Task: estimate the SCAN+rVV10 result for TaNi6Cu (P-6m2).
Answer: volume per atom 11 Å³ per atom

Task: estimate the PET-OMAD-S (machine-learned potential) result for WN (Pnma).
Answer: B0 354 GPa
When WN (P-6m2) is measured, the bulk modulus is 383 GPa.